First-principles data

At the HSE06+D4 level, Al$_{3}$InSb$_{2}$As$_{2}$ in C2 shows a calculated maximum bandgap in the neighbourhood of the Fermi energy of 1.808 eV and a calculated energy gap between occupied and unoccupied states of 1.808 eV. According to HSE06@PBE, Al$_{4}$GaP$_{5}$ in Cm has a calculated maximum bandgap in the neighbourhood of the Fermi energy of 2.264 eV and a calculated energy gap between occupied and unoccupied states of 2.264 eV. In the lab, undoped BiTeI (trigonal polar layered, P3m1) shows a band gap of 0.36 eV (optical spectroscopy). According to PBE+D3(BJ), a S substitutional on I in BiTeI in P6$_{3}$mc (site fraction 1/8) (remark: doubtful: the moment doesn't fit the electron count, so bands are partly filled on this k-mesh) has a calculated maximum bandgap in the neighbourhood of the Fermi energy of 1.121 eV and a calculated energy gap between occupied and unoccupied states of 0.000 eV. According to HSE06@PBE, TlPF$_{6}$ in R-3m has a calculated maximum bandgap in the neighbourhood of the Fermi energy of 7.133 eV and a calculated energy gap between occupied and unoccupied states of 7.133 eV. At the DFT (r2SCAN) level, a Sn substitutional on Al in Al$_{2}$ZnO$_{4}$ spinel (site fraction 1/8) shows a calculated maximum bandgap in the neighbourhood of the Fermi energy of 3.413 eV and a calculated energy gap between occupied and unoccupied states of 0.000 eV. At the DFT (PBE) level, a Mg substitutional on Ga in AlGaInScS$_{6}$ in R3 (site fraction 1/4) shows a calculated maximum bandgap in the neighbourhood of the Fermi energy of 1.311 eV and a calculated energy gap between occupied and unoccupied states of 0.000 eV. At the r²SCAN0 level, a neutral Sn vacancy (site 3 of 3) in Zn$_{2}$Sn$_{3}$MgO$_{6}$ in Pm (24-atom supercell) shows a calculated maximum bandgap in the neighbourhood of the Fermi energy of 2.357 eV and a calculated energy gap between occupied and unoccupied states of 2.357 eV. According to PBEsol0, a neutral S interstitial in Sn$_{3}$TiS$_{7}$Se in Cm (24-atom supercell) has a calculated maximum bandgap in the neighbourhood of the Fermi energy of 1.718 eV and a calculated energy gap between occupied and unoccupied states of 1.718 eV.